Simulation summary

Cd substituting for Al (site 3 of 4) in InAl4Sb5 (Cm) (1 in 12) was studied in PBEsol (remark: doubtful), where its computed widest gap near the Fermi level equals 0.677 eV.

Within PBE, a neutral O vacancy in Na5AgO2Te (P4/mmm) (36-atom cell) is found to have a largest shift of a host atom of 0.164 Å.

A (010)-oriented slab of Si2N2O (about 8 Å thick, with P for the outermost N) was studied in PBEsol, where its electron affinity equals 4.0 eV.

Within PBEsol, Al3NO3 (R-3m) is found to have a lattice constant a of 5.629 Å and a lattice constant c of 14.00 Å.

Cr3Fe (Fm-3m) was studied in PET-OMat-S (machine-learned potential) (remark: not the ground state), where its volume equals 11 Å³ per atom.

L12 Fe3Pt (Pm-3m) was studied in PBEsol, where its lattice constant a equals 3.672 Å. As measured, Fe3Pt (Pm-3m) has a = 3.727 Å.

the Pt2Ga3(0001) surface (P-3m1) (15.7 Å film) was studied in PBE (remark: doubtful: it includes the strain energy of another functional's geometry), where its surface energy equals 1.1 J/m².

Within PBE+D3(BJ), a neutral Se vacancy (site 7 of 7) in Ga8Se7S (P3m1) (48-atom cell) is found to have a mean outward shift of the defect site's first shell of neighbours of -0.363 Å and a largest shift of a host atom of 0.365 Å.